Computed values

Compound & Space group & Case & Functional & Remark & Result & experimental value \\
\hline
Na4AuHCl2 & P2/m & - & DFT-r2SCAN & - & volume 22.0 Å³/atom & - \\
AgGaSiSe$_4$ & I$\bar{4}$ & - & DFT-PBEsol & - & volume 23.8 Å³/atom & - \\
Mg$_2$Zn$_2$STe$_3$ & Pmm2 & +2% uniaxial strain along [100] & DFT-r2SCAN & - & low-frequency dielectric constant 9.5 & - \\
BiAuOSe & Cmme & - & DFT-PBEsol & - & Debye temperature derived from elastic moduli 206.1 K & - \\
ZrPtSSe$_3$ & Pm & - & DFT-r2SCAN & doubtful & electron effective mass 0.47 m_e & - \\
ordered Mg$_{0.25}$Zn$_{0.75}$Se & P$\bar{4}$3m & - & DFT-r2SCAN & - & computed band gap 2.13 eV & - \\
tetradymite (Bi$_2$Te$_2$S) & - & -1% uniaxial strain along [11-20] & DD-r²SCANH+SOC & - & computed smallest valence-to-conduction band gap at the same k-point 0.228 eV & unstrained Bi2Te2S (R-3m): band gap 0.22 eV (polycrystal, from the Seebeck coefficient against temperature) \\
FeB-type HfSi & Pnma & +0.5% biaxial strain in the (100) plane & DFT-PBEsol & - & lowest zone-centre optic mode frequency (negative when imaginary) 109.7 1/cm & - \\
SrAcGaO$_4$ & I4mm & - & DFT-PBEsol & without LO-TO splitting & highest-frequency Γ mode without LO–TO splitting 614 1/cm & - \\
KNaIn$_2$I$_4$ & P2/m & - & DFT (LDA) & - & formation energy per atom -1.25 eV per atom & - \\
Nb$_2$Ru & Fmmm & - & rev-vdW-DF2 & - & average DOS within approximately ±0.4 eV of the Fermi level 0.921 states/eV per atom & - \\
B2 iron monoaluminide & - & - & EAM (force field) & - & volume 13.5 Å³/atom & volume 12.32 Å³/atom (diffraction) \\